L10 PdFe, spins alternating (100) planes
functional: GGA-PBE
net spin moment: 0.0 Bohr magnetons per atom
measured: PdFe (alloy, Fm-3m): saturation moment per atom = 1.685 μB (magnetic induction)

cubic TiCaO3 (Pm-3m)
functional: revPBE
remark: doubtful: it includes the strain energy of another functional's geometry
ΔH_f: -2.9 eV atom⁻¹
measured: TiCaO3 (Pnma): formation enthalpy = -1660.6 kJ/mol (298 K)

AlB2N3 (Fmm2)
functional: rev-vdW-DF2
calculated lowest direct band-gap energy E_dir: 2.322 eV

InAl3O6 (R-3)
functional: GGA-PBE
bulk elastic modulus: 203 GPa

MnRh (Pm-3m)
functional: GGA-PBEsol
average volume per atom: 13 Å^3/atom
measured: volume = 14.20 Å³/atom (diffraction)

In6PAs4Sb (Pm), +2% biaxial strain in the (001) plane
functional: PET-OMAD-S+D3(BJ) (machine-learned potential)
average volume per atom: 29 Å^3/atom

TiHfPb2O6 (P4mm), -0.8% biaxial strain in the (110) plane
functional: GGA-PBEsol
hole conductivity effective mass (directional harmonic mean): 0.502 mₑ
energy difference ΔE with respect to the unstrained lattice: 1.495 meV atom⁻¹
avg. in-plane stress (+ = tension): -1.985 GPa

siderite (FeCO3) (R-3c)
functional: r2SCAN meta-GGA
remark: doubtful: the run may have ended in a false, metastable or unconverged electronic or spin state
density of states within about 0.2 eV of the Fermi energy: 0.822 states/eV per atom
spin polarisation of the electronic states near the Fermi level: -100 %

ordered AlSe0.5S0.5 (Cm)
functional: DFT-LDA
remark: doubtful
average electron effective mass: 0.44 mₑ

MoTe2, 2D slab
functional: r2SCAN meta-GGA
ionization potential: 5.1 eV

PbBi2TiO6 (R3), +2% biaxial strain in the (0001) plane, other dimensions held
functional: MACE-MPA-0+D3(BJ) (machine-learned potential)
energy difference ΔE with respect to the unstrained lattice: 9.773 meV atom⁻¹
avg. in-plane stress (+ = tension): 4.875 GPa

ScBiSnTe4, 2D slab
functional: vdW-DF
remark: doubtful
electron affinity (EA): 3.8 eV

ordered Cd0.5Zn0.5O (P3m1)
functional: GGA-PBEsol
average volume per atom: 14 Å^3/atom

Fe2Co2Pd (R3m)
functional: AM05
remark: doubtful: it includes the strain energy of another functional's geometry
ΔH_f: 0.1 eV atom⁻¹

Co3RuGeSi3 (R3)
functional: GGA-PBE
lattice parameter a: 6.420 angstrom
unit-cell edge length c: 8.024 angstrom
theoretical density: 7.561 g/cm3
average nearest-neighbor distance ⟨d_NN⟩: 2.347 angstrom
d_min(Ru–first shell): 2.419 angstrom
distance from ruthenium to the furthest atom in its first coordination sphere: 2.854 angstrom

Ti2HfO6 (P-3m1)
functional: optB86b-vdW
remark: doubtful: it includes the strain energy of another functional's geometry
ΔH_f: -3.3 eV atom⁻¹

Al3Ta2C4 (P6_3/mmc), at 5 GPa
functional: GGA-PBEsol
density of states within about 0.4 eV of the Fermi energy: 0.138 states/eV per atom

Ti2NbSr3O9 (P4/mmm), -1.5% biaxial strain in the (001) plane
functional: MACE-MPA-0 (machine-learned potential)
energy difference ΔE with respect to the unstrained lattice: 6.842 meV atom⁻¹
avg. in-plane stress (+ = tension): -5.931 GPa

Zr2CaBaO6 (P4/mmm), on the lattice of SrCaZr2O6
functional: r2SCANh
calculated band-gap energy: 4.7 eV

Sm2S3 (Pnma)
functional: DFT-LDA
density of states within about 0.4 eV of the Fermi energy: 2.574 states/eV per atom
spin polarisation of the electronic states near the Fermi level: 98.04 %
highest spin moment of any atom: 5.263 μ_B

ZnCoSn2S4 (P4/mmm)
functional: GGA-PBEsol
remark: doubtful
net spin moment: 0.2 Bohr magnetons per atom

NiO8F2, 2D slab
functional: GGA-PBEsol
WF: 7.1 eV

Sc2Ge2Te5 (P-3m1)
functional: rev-vdW-DF2
remark: doubtful
hole conductivity effective mass (directional harmonic mean): 0.641 mₑ

Hf2SnBaO6 (Pmm2), +0.8% biaxial strain in the (001) plane
functional: GGA-PBEsol
average volume per atom: 14 Å^3/atom